Simulation summary

Crystal; Space group; System; Method; Calculated bandgap energy [eV]; expt.
L10 NiFe; P4/mmm, tetragonal; under biaxial strain of +0.5% in the (001) plane; PW91; 0.00; -
SrTiO3; P4mm; -; GW (G0W0@LDA); 3.48; SrTiO3 (perovskite): band gap 3.2 eV (n-type anode, band-gap light photon energy)
Ga3AlN4; P-43m; -1% uniaxial strain along [111]; LDA; 2.48; Ga3AlN4 (alloy, P63mc): band gap 3.95 eV (film, 106 nm, 300 K, spectroscopic ellipsometry)
TaW2; Fmmm; +2.4% biaxial strain in the (001) plane; r2SCAN+SOC; 0.00; -
MgSn2CdS4; Cmmm, orthorhombic; at 8 gigapascals; PBE+D3(BJ); 0.00; -
Mn4Ir3RhSi4; Pm, monoclinic; uniaxially strained by -0.8% along [010]; PBE; 0.00; -
CdIn2Se4 (cadmium indium selenide); C2, monoclinic; -; PBE0@PBE; 2.40; CdIn2Se4 (α, P-42m): band gap 1.55 eV (indirect, photoconductivity)
Ge5C7; Cm, monoclinic; -; PBEsol; 0.00; -